Computed values

Fe2Au6Ag (space group C2/m); MACE-MPA-0 (machine-learned potential) (remark: without LO-TO splitting); highest zone-center phonon frequency 160 cm⁻¹
uranium boron carbide (space group Cmcm), (001) biaxial strain, ε = +0.8%; PET-OMat-S (machine-learned potential) (remark: without LO-TO splitting); highest zone-center phonon frequency 935 cm⁻¹
HfBi2PbO6 (space group R3); MACE-MPA-0+D3(BJ) (machine-learned potential) (remark: without LO-TO splitting); highest zone-center phonon frequency 573 cm⁻¹
VNa3Te4 (space group P-43m); PET-OMAD-S (machine-learned potential) (remark: without LO-TO splitting); highest zone-center phonon frequency 312 cm⁻¹
SnUS (space group P4/nmm); PBEsol (remark: without LO-TO splitting); highest zone-center phonon frequency 265 cm⁻¹
SrZnO2 (space group P4/mmm); PET-OMat-S (machine-learned potential) (remark: without LO-TO splitting); highest zone-center phonon frequency 458 cm⁻¹
carbon dioxide (space group P4_2/mnm); PBEsol+D3(BJ) (remark: without LO-TO splitting); highest zone-center phonon frequency 2366 cm⁻¹ [measured: CO2 (alpha-CO2 (cubic), Pa-3): highest zone-centre phonon 2344 cm⁻¹ (film, 65 K, infrared transmission spectroscopy)]
Au4Pd3Hf2 (space group C2/m); PBEsol (remark: without LO-TO splitting); highest zone-center phonon frequency 174 cm⁻¹
α-diboron trioxide (space group P3_121), initial structure: P31; PBEsol (remark: without LO-TO splitting); highest zone-center phonon frequency 1452 cm⁻¹
C6H4BClF3AsO2 (space group C2/c); rVV10 (remark: without LO-TO splitting); highest zone-center phonon frequency 3549 cm⁻¹
AlMoNb2 (space group Fm-3m); PBEsol (remark: without LO-TO splitting); highest zone-center phonon frequency 321 cm⁻¹
Ti2GaAl3 (space group R-3m); PET-MAD-S 1.6 (machine-learned potential) (remark: without LO-TO splitting); highest zone-center phonon frequency 554 cm⁻¹
Cr6C5 (space group C2/m); r²SCAN (remark: without LO-TO splitting); highest zone-center phonon frequency 914 cm⁻¹
Ta4SnC2As (space group P-6m2); PET-OMat-S (machine-learned potential) (remark: without LO-TO splitting); highest zone-center phonon frequency 634 cm⁻¹
BeRbSb (space group P6_3/mmc); PET-OMAD-S (machine-learned potential) (remark: without LO-TO splitting); highest zone-center phonon frequency 483 cm⁻¹
Pt8TaZr (space group Cmmm); MACE-MPA-0 (machine-learned potential) (remark: without LO-TO splitting); highest zone-center phonon frequency 206 cm⁻¹